First-principles data

Within GW (G₀W₀@HSE06), AgO [P21/c] is found to have a computed least direct gap of 1.24 eV, a quasiparticle weight at valence top of 0.71, a quasiparticle weight at conduction bottom of 0.73, a computed band gap with spin-orbit coupling of 0.97 eV and a computed least direct gap with spin-orbit coupling of 1.24 eV. In the lab, it shows a band gap of 1.1 eV (upper end of a quoted experimental range).